DFT results

TASK run on tetragonal CoCu2In in #123, same cell size and shape as PdCu2In finished: magnetic moment per atom = 0.46 μ_B/atom
rMS-RPBEl run on tetragonal YTiCu in #129, same cell size and shape as YScCu finished: magnetic moment per atom = 0.13 μ_B/atom
r2SCAN run on AlB2-type CrB2, [1-100]–[11-20] shear strain: +2.25% finished: magnetic moment per atom = 0.67 μ_B/atom
r²SCAN+rVV10 run on trigonal CoPdNi4 in #156, +1.2% uniaxial strain parallel to [11-20] finished: magnetic moment per atom = 0.86 μ_B/atom
r²SCAN+D3(BJ)-ATM run on tetragonal O in #136 finished: magnetic moment per atom = 1.00 μ_B/atom
LAK run on L10 CoPt finished: magnetic moment per atom = 1.23 μ_B/atom [observed: net moment = 1.2 μB/atom]
v2-sregTM run on cubic WRu in #221 (remark: doubtful) finished: magnetic moment per atom = 0.48 μ_B/atom
PBEsol run on rhombohedral Mn3Fe5 in #155 (remark: doubtful: the cell isn't fully relaxed) finished: magnetic moment per atom = 0.84 μ_B/atom